Computed values

We ran r²SCAN on rock-salt strontium sulfide and found that its mean atomic volume is 27.6 Å3/atom. In the lab, SrS (Fm-3m) shows a volume of 27.14 Å³/atom (diffraction). When Cs3InCl6 (space group R-3) is calculated with BLYP, the bulk modulus is 11 GPa.